DFT results

formula & space group & theory & mean atomic volume [A^3/atom] & experimental value \\
\hline
cuprous oxide & Fd$\bar{3}$m, cubic & PBEsol & 24.2 & Cu2O (Pn-3m): volume = 12.97 Å³/atom (diffraction) \\
RbCu$_{3}$SSe & P3m1, trigonal & HSE06 & 27.8 & - \\